First-principles data

CdZn2S2Se (Imm2), fixed MgZn2S2Se cell by HSE06@PBE -> calculated smallest direct gap 2.336 eV
PtNi3Cu2Al4 (P3m1), (10-10) plane strained biaxially by -0.5% by DFT-PBEsol -> density of states within about 0.2 eV of the Fermi level 0.509 states/eV per atom, energy relative to the unstrained cell 0.539 meV/atom, mean in-plane stress, positive in tension -1.222 GPa
Bi2TiWO8 (C2) by RPBE -> calculated smallest direct gap 2.052 eV
zinc-blende Sn0.5Ge0.5 by PET-MAD-S 1.6 (machine-learned potential) -> bulk modulus 49 GPa
W (Im-3m) by DFT-PBEsol -> density of states within about 0.2 eV of the Fermi level 0.454 states/eV per atom, mean Fermi velocity 8.008 10⁵ m/s, Drude plasma energy (mean over directions) 7.487 eV, resistivity times mean free path, ρλ (mean over directions) 8.364 10⁻¹⁶ Ω m² [lab value: plasma energy 6.2 eV (295 K, Drude fit); W (Im-3m): product of resistivity and mean free path 10.1 10⁻¹⁶ Ω m² (film, by Fuchs' model, Fuchs-Sondheimer fit of resistivity against thickness)]
ordered Mg0.25Cd0.25Zn0.5O (P4mm) by DFT (LDA) -> formation energy -1.84 eV/atom
MgAg2La (Fm-3m) by DFT (LDA) -> volume 22.0 Å³/atom
CsKZnSe2 (P-4m2) by DFT-PBEsol -> elastic constant C13 20.58 GPa, elastic constant C33 52.09 GPa, elastic constant C44 7.52 GPa, Poisson's ratio (Hill average) 0.396
titanium dioxide(B) (C2/m), (100) plane strained biaxially by -0.75% by rigid-ion Morse (force field) (remark: doubtful: it relaxed to a cell whose proportions differ from the given one's by over 8%) -> energy relative to the unstrained cell 0.814 meV/atom, mean in-plane stress, positive in tension -1.508 GPa
PdPtSn8 (C222), +3% [100] uniaxial strain by PW91 (remark: doubtful) -> density of states within about 0.2 eV of the Fermi level 0.408 states/eV per atom
zinc-blende gallium bismuthide by DFT-PBEsol -> volume 31.7 Å³/atom
HfZrVN3 (P3m1) by revTPSS (remark: doubtful) -> density of states within about 0.2 eV of the Fermi level 0.505 states/eV per atom